DFT results

rVV10 predicts that B11 ZrAg [P4/nmm, No. 129] (uniaxial [110] strain of +3.6%) has a volume per atom of 20.9 Å^3/atom. When unstrained ZrAg (P4/nmm) is measured, the volume is 19.85 Å³/atom (diffraction).
PET-OMAD-S (machine-learned potential) predicts that Mg₂Si [Fm3̄m, No. 225] (+0.5% (110) biaxial strain) has a volume per atom of 21.2 Å^3/atom. As measured, unstrained Mg2Si (Fm-3m) has a volume of 21.34 Å³/atom (diffraction).